Within PBE, Ba2TiSnO6 in Pmm2 (uniaxial [001] strain of +1.6%, laterally clamped) is found to have a calculated band gap of 1.57 eV.

ordered Cs0.5K0.5F in P4/mmm was studied in r²SCAN+D3(BJ), where its calculated band gap equals 5.77 eV.

Within HSE06@PBE, BiSbS3 in C2 (+3% biaxial strain in the (001) plane, other dimensions held) is found to have a calculated band gap of 1.54 eV.

MgZn2O3 in P3m1 was studied in SCAN, where its calculated band gap equals 1.71 eV. When MgZn2O3 (alloy, P63mc) is measured, the band gap is 3.99 eV (film, optical transmission).

Within GLLB-SC, ordered In0.5Ga0.5N in P3m1 (under biaxial strain of +2% in the (0001) plane, other dimensions fixed) is found to have a calculated band gap of 0.71 eV. As measured, In0.5Ga0.5N (alloy, wurtzite, P63mc) has a band gap of 1.75 eV (film, 295 K, optical absorption).

Within PBE, Fe13Co3 in P4/mmm (under biaxial strain of +3% in the (001) plane, other dimensions fixed) is found to have a calculated band gap of 0.00 eV.

ZrNbN2 in P-6m2 ((0001) biaxial strain, ε = +1.5%) was studied in PBE, where its calculated band gap equals 0.00 eV.

Ta2O5 in Cmmm (under biaxial strain of +1% in the (100) plane, other dimensions fixed) was studied in r²SCAN+rVV10, where its calculated band gap equals 2.60 eV. As measured, unstrained Ta2O5 (phase not stated) has a band gap of 3.9 eV.

Nb2O5 in I4/mmm was studied in HSE06@PBE, where its calculated band gap equals 2.91 eV. As measured, Nb2O5 (amorphous) has a band gap of 3.4 eV.

K2AgBiSb2 in P-4m2 was studied in RPBE, where its calculated band gap equals 0.00 eV.

Within GW (G0W0 from PBE), In2O3 in R3m is found to have a calculated band gap of 1.18 eV. Measurements on In2O3 (bixbyite) find a band gap of 2.7 eV (approximate, at zone centre, ARPES).

BaAl2SnO6 in R32 (P = 4 GPa) was studied in revPBE, where its calculated band gap equals 0.18 eV.